Simulation summary

| crystal | space group | case | theory | mean atomic volume [Å³/atom] | measured |
|---|---|---|---|---|---|
| ZnSc2GeN4 | I-4 | - | GGA-PBEsol | 13 | - |
| TlPbTeI | R3m | - | PET-OMAD-S (machine-learned potential) | 37 | - |
| PtNb₄ | C2/m | - | SG4 | 17 | - |
| Co₂Si | Fm-3m | - | OFR2 | 12 | Co2Si (Pnma): volume = 10.89 Å³/atom (diffraction) |
| Y4GaSi3 | Cm | - | r2SCAN meta-GGA | 22 | - |
| MnNiCaGe₂ | I-4m2 | - | PET-OMat-S (machine-learned potential) | 17 | - |
| AuPt2Sn | P4/mmm | - | HSE06 hybrid DFT | 17 | - |
| Y₅B | R-3m | - | PET-OMat-S (machine-learned potential) | 29 | - |
| PbCuAsO₄ | P-1 | +1.5% biaxial strain in the (001) plane | r2SCAN meta-GGA | 16 | - |
| Hf2NbSb | P4/mmm | - | AM05 | 20 | - |
| Cu₂SiTe₃ | Imm2 | - | PET-OMat-S (machine-learned potential) | 27 | - |
| Mg2C | Fm-3m | - | r2SCAN+D4 | 13 | - |